{"compound": "SrRuP", "space_group": "P4/nmm", "method": "r2SCAN+rVV10", "ΔE_f [eV/atom]": -0.94}
{"compound": "(211)-oriented cubic WTc2Si surface", "space_group": "Fm-3m, cubic", "method": "r²SCAN", "E_vac − E_F [eV]": 4.40}
{"compound": "Zr3Ru3SiP2", "space_group": "P-62m", "method": "r²SCAN", "ΔE_f [eV/atom]": -1.19}
{"compound": "(30-31)-oriented hexagonal BaAg3Zn2 surface", "space_group": "P6/mmm, hexagonal", "method": "r2SCAN+rVV10", "E_vac − E_F [eV]": 3.33}
{"compound": "CsAsSe3", "space_group": "P21", "method": "r²SCAN", "modulus of rigidity [GPa]": 7, "elastic modulus [GPa]": 19}
{"compound": "MoPt2-type VPt2", "space_group": "Immm", "system": "(015) surface", "method": "r²SCAN", "E_vac − E_F [eV]": 4.93}
{"compound": "monoclinic Zn3Sb2O8", "space_group": "C2/c, monoclinic", "method": "r²SCAN", "modulus of rigidity [GPa]": 51, "elastic modulus [GPa]": 135}
{"compound": "(10-10)-oriented trigonal MgZn4Se5 surface", "space_group": "P3m1, trigonal", "method": "r²SCAN", "surface energy γ [J/m²]": 0.40}
{"compound": "orthorhombic Ga2AlN3", "space_group": "Cmc21, orthorhombic", "method": "an optimally tuned hybrid with spin-orbit coupling", "calculated bandgap energy [eV]": 4.59, "observed": "Ga2AlN3 (alloy, P63mc): band gap = 4.09 eV (film, photoluminescence peak)"}
{"compound": "(210)-oriented monoclinic Ag2Ga2SeS3 surface", "space_group": "C2, monoclinic", "method": "r2SCAN+rVV10", "surface energy γ [J/m²]": 0.61}
{"compound": "orthorhombic Sc2Rh5Si", "space_group": "Pbam, orthorhombic", "method": "r²SCAN", "net spin moment [μB/atom]": 0.00}
{"compound": "tetragonal Zr2CoCuSn2", "space_group": "I-42d, tetragonal", "method": "r2SCAN+rVV10", "V/N [Å³/atom]": 19.2}
{"compound": "(01-13)-oriented trigonal Ba5Nb4O15 surface", "space_group": "P-3m1, trigonal", "method": "r2SCAN+rVV10", "surface energy γ [J/m²]": 1.07}
{"compound": "triclinic Y16VMo15O48", "space_group": "P-1, triclinic", "method": "r2SCAN+U", "D_calc [g cm⁻³]": 6.21, "energy above the lowest-energy combination of other phases [meV atom⁻¹]": 2}
{"compound": "(001)-oriented monoclinic AsS2 surface", "space_group": "C2, monoclinic", "method": "r2SCAN+rVV10", "surface energy γ [J/m²]": 0.16}
{"compound": "rhombohedral EuTiAs2", "space_group": "R-3m, rhombohedral", "method": "r²SCAN", "compression modulus [GPa]": 80}
{"compound": "Cr5Al2C3", "space_group": "R-3m", "method": "r²SCAN", "net spin moment [μB/atom]": 0.00}
{"compound": "tetragonal LaZn4Ga3", "space_group": "P4/mmm, tetragonal", "method": "r2SCAN+rVV10", "ΔE_f [eV/atom]": -0.37}
{"compound": "orthorhombic PbTcO3", "space_group": "Imma, orthorhombic", "system": "neutral O vacancy (V_{O}), oxygen chemical potential at its upper limit", "method": "r²SCAN", "defect formation energy [eV]": 4.25}
{"compound": "monoclinic In31AsTe32S16", "space_group": "Cm, monoclinic", "method": "HSEsol", "calculated band gap with SOC [eV]": 1.36, "D_calc [g cm⁻³]": 5.30, "energy above the lowest-energy combination of other phases [meV atom⁻¹]": 53}
{"compound": "orthorhombic K2MnS2", "space_group": "Ibam, orthorhombic", "method": "r2SCAN+rVV10", "largest local moment [μ_B]": 4.03, "μ_0M [T]": 0.00, "energy gain of the FM state over the most stable alternative spin configuration [meV per magnetic atom]": -215, "observed": "ordered moment = 2.279 μB (orthorhombic K2MnS2 type, single crystal, for Mn, 4 K, single-crystal neutron diffraction)"}
{"compound": "TiSn7O16", "space_group": "Immm", "method": "HSE", "calculated bandgap energy [eV]": 3.37}
{"compound": "tetragonal Hf3GeO8", "space_group": "I-42m, tetragonal", "method": "an optimally tuned hybrid (PBE-based, with a spin-orbit correction)", "calculated E_g^dir − E_g (optimally tuned hybrid) [eV]": 0.13}
{"compound": "cubic Cu6ZrO8", "space_group": "Fm-3m, cubic", "method": "r²SCAN", "ΔE_f [eV/atom]": -1.30}